Computed values

| compound | symmetry | case | theory | remark | result | expt. |
|---|---|---|---|---|---|---|
| CsTmZnTe3 | No. 63 | - | DFT-PBEsol | - | formation energy -1.06 eV/atom | - |
| L10 TiRh | - | - | AM05 | - | average volume per atom 14.4 A^3/atom | volume = 14.95 Å³/atom (diffraction) |
| zirconium orthosilicate (ZrSiO4) | No. 141 | - | HSE06+D3 | - | calculated smallest direct gap 6.91 eV | - |
| SrMn2As2 | No. 164 | - | BLYP | - | formation energy -0.62 eV/atom | - |
| cervantite (antimony(III,V) oxide) | - | - | r²SCAN+D3 | - | average volume per atom 12.9 A^3/atom | volume = 12.81 Å³/atom (diffraction) |
| scheelite-type strontium molybdate | - | - | PBE+D3 | - | average volume per atom 14.7 A^3/atom | volume = 14.55 Å³/atom (diffraction) |
| Cr3Si-type trimolybdenum silicide | - | - | PBE+D3 | - | elastic constant C33 509 GPa; elastic constant C44 120 GPa; elastic constant C66 120 GPa | C44 = 130 GPa (single crystal, nanoindentation) |
| monoclinic nickel(II) tungstate | - | - | DFT-PBE | - | a 4.616 Å; cell length b 5.713 Å; unit cell dimension c 4.955 Å; unit cell parameter beta 90.06 degrees | a = 4.6, b = 5.666, c = 4.912 Å (powder X-ray diffraction, on the paper's own axes) |
| NaAsS2 | No. 14 | - | AM05 | - | average volume per atom 24.1 A^3/atom | volume = 23.00 Å³/atom (diffraction) |
| wulfenite (lead(II) molybdate) | No. 88 | - | r²SCANh | - | calculated smallest direct gap 3.87 eV | - |
| Os | P63/mmc | - | r²SCAN+D4 | - | longitudinal wave velocity vl 6.01 km s⁻¹; transverse elastic wave velocity 3.55 km s⁻¹; θ_Debye 486 K | longitudinal speed of sound = 5750 m/s (polycrystal, 293 K), transverse speed of sound = 3340 m/s (hcp), Debye temperature = 500 K (hexagonal) |
| delta′-LiAl3 | No. 221 | - | revPBE | - | formation energy -0.09 eV/atom | - |
| monoclinic lanthanum dititanate | - | - | HSEsol | - | ε(0) 50.6 | static permittivity = 50 (ceramic) |
| LuCo3 | No. 166 | - | PET-OMat (a learned potential that was trained on PBE), at its own relaxed structure and not DFT's | - | average volume per atom 13.9 A^3/atom | - |
| D019 Mg3Cd | - | - | rVV10 | - | formation energy -0.07 eV/atom | formation enthalpy = -22.6 kJ/mol for Mg3Cd (298 K) |
| MgCu2-type ZrFe2 | - | - | hybrid DFT (HSE06) | - | bulk modulus 123 GPa | bulk modulus = 148.2 GPa |
| CdCl2-type cobalt dichloride | - | - | revTPSS | it relaxed far from the starting structure | average volume per atom 25.9 A^3/atom | volume = 21.09 Å³/atom (diffraction) |
| C16 Zr2Ni | - | - | optB88-vdW | - | average volume per atom 18.3 A^3/atom | volume = 18.47 Å³/atom (diffraction) |
| cubic lanthanum(III) oxide | No. 206 | - | DFT-PBE | - | average volume per atom 18.5 A^3/atom | volume = 18.62 Å³/atom (diffraction) |
| Mg2Cu | No. 70 | - | revTPSS | - | formation energy -0.06 eV/atom | formation enthalpy = -26.4 kJ/mol, or -0.09121 eV/atom (powder, solution calorimetry in liquid tin) |
| D0a NbNi3 | - | - | DFT (r2SCAN) | - | average volume per atom 12.1 A^3/atom | volume = 12.32 Å³/atom (diffraction) |
| bismuth thiophosphate (BiPS4) | No. 73 | - | r²SCAN+rVV10 | - | average volume per atom 23.9 A^3/atom | volume = 24.13 Å³/atom (diffraction) |
| BaTiSi3O9 | No. 188 | - | rVV10 | - | a 6.701 Å; unit cell dimension c 9.880 Å | a = 6.641, c = 9.76 Å (benitoite) |
| CrF3 | R-3c | - | hybrid DFT (HSE06) | - | a 5.117 Å; unit cell dimension c 13.191 Å | a = 4.986, c = 13.214 Å (time-of-flight neutron powder diffraction) |
| tetragonal WSi2 | I4/mmm | - | OFR2 | - | formation energy -0.30 eV/atom | formation enthalpy = -91.8 kJ/mol |
| FeI2 | P-3m1 | on the r2SCAN+U+rVV10 structure | B3LYP | - | calculated smallest direct gap 2.64 eV | - |
| scacchite (MnCl2) | R-3m | - | optB88-vdW | - | calculated band gap 2.05 eV | - |
| LaVO4 | P21/c | - | PBE+D3 | the highest of several in any direction | νLO(Γ) 917 1/cm | - |
| epsilon-FeSi | P213 | - | rVV10 | - | formation energy -0.41 eV/atom | formation enthalpy = -80.3 kJ/mol (298 K) |
| filled skutterudite CeFe4P12 | No. 204 | - | rVV10 | - | a 7.877 Å | a = 7.792 Å (filled skutterudite, X-ray diffraction) |
| K2NiF4-type strontium orthotitanate | - | - | revTPSS | - | formation energy -3.13 eV/atom | formation enthalpy = -2288 kJ/mol, or -3.387 eV/atom (298 K, Kubaschewski's thermochemical tables) |
| C14 Laves phase TiCr2 | - | - | vdW-DF3-opt2 | - | bulk modulus 208 GPa | bulk modulus = 159 GPa (C14) |